DFT results

tetragonal V2CrFe in P4/mmm, No. 123
functional: DFT (PBEsol)
volume: 11.6 Å³/atom

tetragonal Ca2SnVO6 in P4/mmm, No. 123
functional: PET-OMat-S (machine-learned potential)
lowest optical phonon at the zone centre (negative if imaginary): -130.4 cm⁻¹

monoclinic MgCdZn4O6 in Cm, No. 8
functional: DFT (PBE)
lattice constant a: 5.799 Å
lattice constant b: 10.05 Å
lattice constant c: 5.375 Å
density: 5.242 g/cm³
mean distance to the nearest neighbour: 2.014 Å
β of the conventional cell: 90.09 °

tetragonal Cu3O4 in I41/amd, No. 141
functional: DFT (PBEsol)
volume: 10.2 Å³/atom

SnS in Pnma
functional: PET-MAD-S 1.6 (machine-learned potential)
volume: 25.3 Å³/atom
experiment: volume = 24.54 Å³/atom (diffraction)

orthorhombic Bi2Se3 in Immm, No. 71
functional: GFN1-xTB (tight binding)
volume: 24.9 Å³/atom
experiment: Bi2Se3 (R-3m): volume = 28.38 Å³/atom (diffraction)

orthorhombic HfNb3O8 in C222, No. 21
functional: DFT (LDA)
density of states within about 0.4 eV of the Fermi level: 0.426 states/eV per atom

monoclinic SnGe2SiO8 in C2, No. 5
functional: DFT (PBEsol)
volume: 15.3 Å³/atom